According to HSE06, Br3 Cl3 Cs2 Sn2 (Pmm2, orthorhombic) (+2.4% biaxial strain in the (001) plane, other dimensions held) has a calculated electronic band gap of 1.71 eV. Experimentally, unstrained CsSnCl1.5Br1.5 (alloy, Pm-3m) has a band gap of 2.26 eV (diffuse reflectance).

At the r2SCAN+rVV10 level, Co2 Fe1 Te4 (C2/m, monoclinic) (at 2.5 GPa) shows a calculated electronic band gap of 0.00 eV.

At the LAK level, Al1 Ga1 N1 P1 (P3m1, trigonal) shows a calculated electronic band gap of 0.22 eV.

At the SCAN level, SrAl2ZrO6 (R32) shows a calculated electronic band gap of 4.06 eV.

At the AM05 level, GeSi5 (C2/m) shows a calculated electronic band gap of 0.26 eV.

According to PBE, Hf1 O8 Ti1 Zr2 (P-42m, tetragonal) (at 5 GPa) has a calculated electronic band gap of 3.43 eV.

At the r2SCAN level, rutile titanium dioxide shows a calculated electronic band gap of 2.24 eV. As measured, it has a band gap of 3.0 eV (rutile, bulk).

At the revPBE level, zirconium germanate (ZrGeO$_{4}$) (P-4m2, tetragonal) shows a calculated electronic band gap of 0.94 eV.